- tetragonal Nb2MoO6 (space group P4_2/mnm, No. 136): PET-OMat-S (machine-learned potential) (remark: doubtful: it relaxed to a cell whose proportions differ from the given one's by over 8%) Hill-averaged shear modulus GH 66.42 GPa, VRH Young's modulus 178.3 GPa, elastic stiffness coefficient c11 234.0 GPa, elastic stiffness coefficient c12 173.7 GPa, elastic stiffness coefficient c13 155.8 GPa, elastic stiffness coefficient c33 259.0 GPa
- wurtzite magnesium selenide: PET-MAD-S 1.6 (machine-learned potential) Hill-averaged shear modulus GH 17.30 GPa, VRH Young's modulus 46.27 GPa, elastic stiffness coefficient c11 72.95 GPa, elastic stiffness coefficient c12 37.23 GPa, elastic stiffness coefficient c13 33.67 GPa, elastic stiffness coefficient c33 72.61 GPa
- orthorhombic Ti4CoAl7 (space group Imm2, No. 44): SevenNet-l3i5 (machine-learned potential) Hill-averaged shear modulus GH 44.90 GPa, VRH Young's modulus 119.9 GPa
- Co2FeSi (space group Fm-3m): PET-OMat-S (machine-learned potential) Hill-averaged shear modulus GH 66.03 GPa, VRH Young's modulus 177.1 GPa, elastic stiffness coefficient c11 221.0 GPa, elastic stiffness coefficient c12 167.7 GPa, elastic stiffness coefficient c44 119.2 GPa, VRH Poisson's ratio 0.341
- cubic VCoSi (space group F-43m, No. 216): SevenNet-l3i5 (machine-learned potential) Hill-averaged shear modulus GH 41.05 GPa, VRH Young's modulus 116.0 GPa, elastic stiffness coefficient c11 270.5 GPa, elastic stiffness coefficient c12 197.6 GPa, elastic stiffness coefficient c44 44.42 GPa, VRH Poisson's ratio 0.413
- hexagonal InCo2Sb (space group P-6m2, No. 187): SevenNet-0 (machine-learned potential) (remark: doubtful: it relaxed to a cell whose proportions differ from the given one's by over 8%) Hill-averaged shear modulus GH 32.84 GPa, VRH Young's modulus 90.16 GPa, elastic stiffness coefficient c11 137.5 GPa, elastic stiffness coefficient c12 99.87 GPa, elastic stiffness coefficient c13 105.0 GPa, elastic stiffness coefficient c33 184.4 GPa
- orthorhombic KLaTi2O6 (space group Amm2, No. 38): PBEsol (remark: doubtful) Hill-averaged shear modulus GH 88.24 GPa, VRH Young's modulus 224.4 GPa, VRH Poisson's ratio 0.271, polycrystalline longitudinal sound velocity 7.343 km s⁻¹, transverse sound velocity vt of the polycrystalline aggregate 4.113 km s⁻¹, θD from elastic constants 599.2 K
- trigonal Mg2Cd4S3Te3 (space group P3m1, No. 156): PET-OMat-S (machine-learned potential) Hill-averaged shear modulus GH 14.30 GPa, VRH Young's modulus 38.47 GPa, elastic stiffness coefficient c11 62.37 GPa, elastic stiffness coefficient c12 34.43 GPa, elastic stiffness coefficient c13 27.23 GPa, elastic stiffness coefficient c33 71.10 GPa
- tetragonal TaNiAl2 (space group I4/mmm, No. 139): PET-OMat-S (machine-learned potential) Hill-averaged shear modulus GH 27.47 GPa, VRH Young's modulus 77.31 GPa, elastic stiffness coefficient c11 165.2 GPa, elastic stiffness coefficient c12 122.0 GPa, elastic stiffness coefficient c13 131.4 GPa, elastic stiffness coefficient c33 152.1 GPa
- monoclinic BaSrGa8 (space group C2/m, No. 12): PET-MAD-S 1.6 (machine-learned potential) Hill-averaged shear modulus GH 29.60 GPa, VRH Young's modulus 74.05 GPa, VRH Poisson's ratio 0.251, polycrystalline longitudinal sound velocity 3.842 km s⁻¹, transverse sound velocity vt of the polycrystalline aggregate 2.216 km s⁻¹, θD from elastic constants 263.1 K
- wurtzite AlAs (space group P63mc): PET-OMAD-S (machine-learned potential) Hill-averaged shear modulus GH 35.32 GPa, VRH Young's modulus 90.76 GPa, elastic stiffness coefficient c11 121.8 GPa, elastic stiffness coefficient c12 52.88 GPa, elastic stiffness coefficient c13 35.53 GPa, elastic stiffness coefficient c33 141.2 GPa; vs experiment: AlAs (F-43m): shear modulus 42.4 GPa, Young's modulus 116 GPa
- orthorhombic NaLaTi2O6 (sodium lanthanum titanate) (space group Pmm2, No. 25): MACE-MPA-0 (machine-learned potential) Hill-averaged shear modulus GH 72.17 GPa, VRH Young's modulus 185.5 GPa, VRH Poisson's ratio 0.285, polycrystalline longitudinal sound velocity 7.002 km s⁻¹, transverse sound velocity vt of the polycrystalline aggregate 3.839 km s⁻¹, θD from elastic constants 556.7 K
- diamond-cubic germanium (space group Fd-3m, No. 227): r²SCAN Hill-averaged shear modulus GH 54.09 GPa, VRH Young's modulus 129.4 GPa, elastic stiffness coefficient c11 125.3 GPa, elastic stiffness coefficient c12 43.84 GPa, elastic stiffness coefficient c44 65.39 GPa; vs experiment: shear modulus 56.46 GPa, Young's modulus 132 GPa, C11 124 GPa (diamond, 298 K, ultrasound), C12 49.23 GPa, C44 66.66 GPa (single crystal, 298 K)
- orthorhombic ScNbO4 (scandium orthoniobate) (space group Cmmm, No. 65): SevenNet-0 (machine-learned potential) Hill-averaged shear modulus GH 75.75 GPa, VRH Young's modulus 198.9 GPa, VRH Poisson's ratio 0.313, polycrystalline longitudinal sound velocity 7.845 km s⁻¹, transverse sound velocity vt of the polycrystalline aggregate 4.090 km s⁻¹, θD from elastic constants 589.6 K
- trigonal PtS2 (platinum(IV) sulfide) (space group P-3m1, No. 164): PBE+D3(BJ) Hill-averaged shear modulus GH 49.24 GPa, VRH Young's modulus 116.7 GPa, elastic stiffness coefficient c11 231.5 GPa, elastic stiffness coefficient c12 65.68 GPa, elastic stiffness coefficient c13 32.10 GPa, elastic stiffness coefficient c33 38.98 GPa
- tetragonal Ba2ZrSnO6 (space group P4/mmm, No. 123): rigid-ion Morse (force field) Hill-averaged shear modulus GH 99.08 GPa, VRH Young's modulus 248.2 GPa, elastic stiffness coefficient c11 324.8 GPa, elastic stiffness coefficient c12 88.75 GPa, elastic stiffness coefficient c13 90.32 GPa, elastic stiffness coefficient c33 314.8 GPa
- trigonal Ga2AlBAs4 (space group P3m1, No. 156): PET-OMAD-S (machine-learned potential) Hill-averaged shear modulus GH 41.92 GPa, VRH Young's modulus 106.1 GPa, elastic stiffness coefficient c11 127.9 GPa, elastic stiffness coefficient c12 50.74 GPa, elastic stiffness coefficient c13 36.51 GPa, elastic stiffness coefficient c33 176.2 GPa
- hexagonal Ni3InBi (space group P-6m2, No. 187): MACE-MPA-0 (machine-learned potential) Hill-averaged shear modulus GH 38.84 GPa, VRH Young's modulus 103.1 GPa, elastic stiffness coefficient c11 152.3 GPa, elastic stiffness coefficient c12 95.96 GPa, elastic stiffness coefficient c13 47.20 GPa, elastic stiffness coefficient c33 207.8 GPa
- monoclinic Ta2TiW2C5 (space group C2/m, No. 12): PET-OMAD-S (machine-learned potential) Hill-averaged shear modulus GH 158.2 GPa, VRH Young's modulus 405.6 GPa, VRH Poisson's ratio 0.282, polycrystalline longitudinal sound velocity 6.259 km s⁻¹, transverse sound velocity vt of the polycrystalline aggregate 3.450 km s⁻¹, θD from elastic constants 523.4 K
- monoclinic CdHgZnTe3 (space group Cm, No. 8): PET-OMAD-S (machine-learned potential) Hill-averaged shear modulus GH 15.46 GPa, VRH Young's modulus 41.41 GPa, VRH Poisson's ratio 0.339, polycrystalline longitudinal sound velocity 3.112 km s⁻¹, transverse sound velocity vt of the polycrystalline aggregate 1.536 km s⁻¹, θD from elastic constants 161.4 K
- rhombohedral Hf3W3Sb2 (space group R32, No. 155): PET-MAD-S 1.6 (machine-learned potential) Hill-averaged shear modulus GH 77.34 GPa, VRH Young's modulus 201.8 GPa, elastic stiffness coefficient c11 276.5 GPa, elastic stiffness coefficient c12 119.0 GPa, elastic stiffness coefficient c13 126.4 GPa, elastic stiffness coefficient c33 253.4 GPa
- Co2FeAl (space group Fm-3m): EAM (force field) Hill-averaged shear modulus GH 65.32 GPa, VRH Young's modulus 174.1 GPa, elastic stiffness coefficient c11 220.1 GPa, elastic stiffness coefficient c12 150.0 GPa, elastic stiffness coefficient c44 98.98 GPa, VRH Poisson's ratio 0.333
- brucite H2MgO2: r²SCAN+rVV10 Hill-averaged shear modulus GH 45.75 GPa, VRH Young's modulus 109.8 GPa, elastic stiffness coefficient c11 177.1 GPa, elastic stiffness coefficient c12 50.39 GPa, elastic stiffness coefficient c13 16.70 GPa; vs experiment: shear modulus 35.8 GPa (Brillouin elastic constants), C11 156.7 GPa (brucite, trigonal, single crystal, 300 K, Brillouin scattering), C12 44.4 GPa (brucite (CdI2-type, trigonal), single crystal, 300 K, Brillouin spectroscopy), C13 12 GPa (brucite, trigonal, single crystal, 300 K, Brillouin scattering)
- tetragonal Pb2SnTiO6 (space group P4/mmm, No. 123): SevenNet-l3i5 (machine-learned potential) Hill-averaged shear modulus GH 78.86 GPa, VRH Young's modulus 201.9 GPa, elastic stiffness coefficient c11 261.6 GPa, elastic stiffness coefficient c12 93.13 GPa, elastic stiffness coefficient c13 98.62 GPa, elastic stiffness coefficient c33 274.6 GPa